LDA run on FeCoPtNi [No. 99] finished: total magnetic moment per atom = 1.37 Bohr magnetons per atom [observed: Fe0.25Co0.25Ni0.25Pt0.25 (alloy, Fm-3m): saturation moment per atom 1.456 μB (50 K, isothermal magnetization curve)]